{"formula": "MgZnO2", "sg": "Pmn21", "case": "-2.4% uniaxial strain along [001]", "xc": "rigid-ion Morse (force field)", "V/N [Å3/atom]": 11.8}
{"formula": "orthorhombic AlGaAuSb3", "sg": "Imm2, #44", "xc": "PW91", "V/N [Å3/atom]": 30.6}
{"formula": "monoclinic FeLi2O3", "sg": "C2/m, #12", "case": "+1% biaxial strain in the (001) plane", "xc": "DFT (PBEsol)", "density of states N(E) averaged over approximately EF ± 0.4 eV [states/eV per atom]": 0.416, "maximum local spin moment [Bohr magnetons]": 1.683, "energy relative to the unstrained structure [meV per atom]": 1.314, "average in-plane stress (tensile positive) [GPa]": 2.953}
{"formula": "tetragonal TaNaO3", "sg": "P4/mbm, #127", "xc": "MACE-MPA-0+D3(BJ) (machine-learned potential)", "enthalpy of formation [eV/atom]": -2.86, "expt.": "TaNaO3 (orthorhombic perovskite, Pnma): formation enthalpy -1378 kJ/mol, or -2.856 eV/atom (powder, 298 K, oxide melt solution calorimetry with thermochemical cycle)"}
{"formula": "CrN", "sg": "I4/mmm", "xc": "PW91", "net spin moment [μB per atom]": 0.00}
{"formula": "tetragonal GaLiBa2O4", "sg": "P4/mmm, #123", "xc": "SevenNet-0 (machine-learned potential)", "single-crystal elastic constant C44 [GPa]": 21.39, "isotropic Poisson ratio (VRH)": 0.308, "polycrystalline P-wave velocity [km s⁻¹]": 4.768, "shear sound speed (polycrystalline) [km s⁻¹]": 2.510, "ΘD (elastic) [K]": 328.2}
{"formula": "ZrTi2VO8", "sg": "Cm", "xc": "DFT (PBEsol)", "net spin moment [μB per atom]": 0.08}
{"formula": "cubic SnZrBa2O6", "sg": "Fm-3m, #225", "case": "at 8 GPa", "xc": "DFT (PBEsol)", "conduction-band effective mass [m_e]": 0.46}
{"formula": "orthorhombic Pd4GeSi3", "sg": "Pmc21, #26", "xc": "DFT (PBE)", "remark": "doubtful: it includes the strain energy of another functional's geometry", "enthalpy of formation [eV/atom]": -0.47}
{"formula": "tetragonal GaScN2", "sg": "P4/mmm, #123", "xc": "DFT (PBEsol)", "bulk modulus [GPa]": 208}
{"formula": "rhombohedral Ge7Si3", "sg": "R3m, #160", "case": "-3% biaxial strain in the (0001) plane", "xc": "Tersoff (force field)", "V/N [Å3/atom]": 20.8}
{"formula": "InGaAlAs3", "sg": "Pmm2", "xc": "PET-OMat-S (machine-learned potential)", "minimum optical phonon frequency ω_min at the Γ point (imaginary modes negative) [cm-1]": 41.40}
{"formula": "cubic Cu4OS", "sg": "P-43m, #215", "case": "-2% uniaxial strain along [111]", "xc": "PBE+D3(BJ)", "V/N [Å3/atom]": 16.1}
{"formula": "KCrSSe", "sg": "R3m", "xc": "mBJ", "calculated VBM–CBM gap [eV]": 2.04}
{"formula": "tetragonal BiZnCa4", "sg": "P4mm, #99", "xc": "PET-MAD-S 1.6 (machine-learned potential)", "G_Hill [GPa]": 17.91, "Young's modulus (Voigt–Reuss–Hill average) [GPa]": 44.10, "single-crystal elastic constant C11 [GPa]": 40.48, "single-crystal elastic constant C12 [GPa]": 17.44, "single-crystal elastic constant C13 [GPa]": 17.99, "single-crystal elastic constant C33 [GPa]": 63.16}
{"formula": "Ga2NSb", "sg": "P3m1", "xc": "DFT (PBEsol)", "V/N [Å3/atom]": 18.7}
{"formula": "tetragonal Mg2SSe", "sg": "P-4m2, #115", "xc": "PW91", "calculated VBM–CBM gap [eV]": 2.84}
{"formula": "tetragonal AlRu2Nb", "sg": "P4/mmm, #123", "case": "+2.4% uniaxial strain along [100]", "xc": "DFT-LDA", "density of states N(E) averaged over approximately EF ± 0.2 eV [states/eV per atom]": 0.332}
{"formula": "hexagonal NbPBr", "sg": "P-6m2, #187", "case": "-1.5% biaxial strain in the (0001) plane", "xc": "DFT-LDA", "density of states N(E) averaged over approximately EF ± 0.4 eV [states/eV per atom]": 0.651}
{"formula": "CoNiGeSi", "sg": "P4mm", "case": "+1.5% biaxial strain in the (100) plane", "xc": "DFT (PBEsol)", "V/N [Å3/atom]": 11.9}
{"formula": "tetragonal AlScY2O6", "sg": "P4/mmm, #123", "xc": "SevenNet-0 (machine-learned potential)", "enthalpy of formation [eV/atom]": -3.14}
{"formula": "CaCN2", "sg": "R-3m", "case": "+1% biaxial strain in the (0001) plane", "xc": "SevenNet-0 (machine-learned potential)", "energy relative to the unstrained structure [meV per atom]": 0.987, "average in-plane stress (tensile positive) [GPa]": 1.036}
{"formula": "hexagonal HfN", "sg": "P63/mmc, #194", "case": "+2.4% uniaxial strain along [0001]", "xc": "DFT (PBE)", "remark": "doubtful", "average Fermi velocity [10⁵ m/s]": 5.025}
{"formula": "SnSSe", "case": "two-dimensional crystal, -1.2% uniaxial strain along a shortest lattice vector", "xc": "HSE06@PBE", "calculated smallest valence-to-conduction band gap at the same k-point [eV]": 2.154}
{"formula": "rhombohedral GaScO3", "sg": "R3c, #161", "xc": "GW (G0W0@PBE)", "calculated smallest valence-to-conduction band gap at the same k-point [eV]": 5.164}
{"formula": "cubic ZnLi3", "sg": "Fm-3m, #225", "xc": "PW91", "minimum optical phonon frequency ω_min at the Γ point (imaginary modes negative) [cm-1]": 178.7}
{"formula": "Sc4InGaN6", "sg": "C2/m", "xc": "DFT (PBEsol)", "enthalpy of formation [eV/atom]": -1.35}
{"formula": "rhombohedral Sb2S3", "sg": "R-3m, #166", "xc": "PET-OMat-S+D3(BJ) (machine-learned potential)", "G_Hill [GPa]": 19.92, "Young's modulus (Voigt–Reuss–Hill average) [GPa]": 50.99, "single-crystal elastic constant C11 [GPa]": 81.45, "single-crystal elastic constant C12 [GPa]": 29.43, "single-crystal elastic constant C13 [GPa]": 24.61, "single-crystal elastic constant C33 [GPa]": 44.23}
{"formula": "rhombohedral MnPSe3", "sg": "R-3, #148", "case": "at 4 GPa", "xc": "rev-vdW-DF2", "maximum local spin moment [Bohr magnetons]": 4.002, "expt.": "MnPSe3 (R-3): ordered moment 4.67 μB (for Mn, give or take 0.15, at 15 K, by neutron total scattering, on a powder)"}
{"formula": "cubic AlCuCo", "sg": "F-43m, #216", "case": "+1.5% biaxial strain in the (111) plane", "xc": "DFT (PBE)", "density of states N(E) averaged over approximately EF ± 0.2 eV [states/eV per atom]": 1.034, "average Fermi velocity [10⁵ m/s]": 2.565, "spin polarization near EF [%]": -44.37, "maximum local spin moment [Bohr magnetons]": 0.776, "energy relative to the unstrained structure [meV per atom]": 0.302, "average in-plane stress (tensile positive) [GPa]": 0.354}
{"formula": "CuPt-ordered GaInP2", "xc": "DFT (PBE)", "V/N [Å3/atom]": 23.6}
{"formula": "spinel CdAl2O4", "sg": "Fd-3m", "xc": "DFT (PBEsol)", "V/N [Å3/atom]": 10.6}